DFT results

VFe2Ru [P4mm]; r2SCAN; volume 12.6 Å³ per atom
AgNbF6 [R-3]; r2SCAN; volume 16.1 Å³ per atom
ordered Mg0.6Cd0.4S [C2]; r²SCANh; volume 23.6 Å³ per atom
MoAl4 [Cm]; r2SCAN; volume 15.8 Å³ per atom
LiCaVO4 [Imma]; r2SCAN; volume 12.1 Å³ per atom
Rb2ScSe2F [P-3m1]; r²SCAN+rVV10; volume 25.4 Å³ per atom
CdTcI2Cl4 [P-1]; r²SCAN+rVV10; volume 27.2 Å³ per atom
ScNbGe [P4/nmm]; r2SCAN; volume 19.0 Å³ per atom
Tb6OsPt [I222]; r2SCAN; volume 26.4 Å³ per atom
ScNi2Ge2 [I4/mmm]; r2SCAN; volume 14.9 Å³ per atom
Ba4TiSiO8 [F222]; r2SCAN; volume 51.6 Å³ per atom
gamma-MnO(OH) [P21/c]; r2SCAN; volume 8.4 Å³ per atom [expt.: volume = 8.45 Å³/atom (diffraction)]
BaRh2AsP [I4mm]; r2SCAN; volume 20.6 Å³ per atom
RbNa2AuO2 [Pnnm]; r2SCAN; volume 18.8 Å³ per atom [expt.: volume = 18.90 Å³/atom (diffraction)]
KOsSbO6 [Imma]; r2SCAN; volume 14.6 Å³ per atom
TlAlTi2O6 [Cmcm]; r²SCAN+rVV10; volume 13.3 Å³ per atom
lanthanum iodide (LaI3) [Fddd]; r2SCAN; volume 52.6 Å³ per atom
RbRuClF4 [Ima2]; r2SCAN; volume 19.5 Å³ per atom
Tl2MnPdF6 [I4/mmm]; r²SCAN+U; volume 16.3 Å³ per atom
molybdenum pentoxide (Mo2O5) [P21/m]; r²SCAN+U; volume 15.5 Å³ per atom
TiNbGaC [R-3m]; r2SCAN; volume 14.1 Å³ per atom
WC-type niobium nitride [P-6m2]; PBE; volume 10.9 Å³ per atom [expt.: volume = 10.44 Å³/atom (diffraction)]
osmium dioxide (OsO2) [C2/m]; PBEsol; volume 10.4 Å³ per atom [expt.: OsO2 (P42/mnm): volume = 10.75 Å³/atom (diffraction)]
NaH2PO4 [Cc]; r²SCAN+rVV10; volume 9.6 Å³ per atom [expt.: NaH2PO4 (P21/c): volume = 11.51 Å³/atom (diffraction)]
ditellurium iodide (Te2I) [P4/mmm]; r²SCAN+rVV10; volume 33.5 Å³ per atom [expt.: Te2I (Pnma): volume = 35.98 Å³/atom (diffraction)]
TiRh2Pd2 [Cmmm]; r2SCAN; volume 14.3 Å³ per atom
Mn7F18 [R-3]; r²SCAN+U+rVV10; volume 12.9 Å³ per atom
Cs2LiFeO4 [I-4]; r²SCAN+U; volume 17.9 Å³ per atom
ScZrGe2 [Pmc21]; r2SCAN; volume 18.9 Å³ per atom
IrSiS [P21/c]; r²SCAN+rVV10; volume 15.6 Å³ per atom
LaFe2Si2 [I4/mmm]; PBE; volume 16.3 Å³ per atom
PbB2O3F2 [P-3]; r²SCAN+rVV10; volume 11.1 Å³ per atom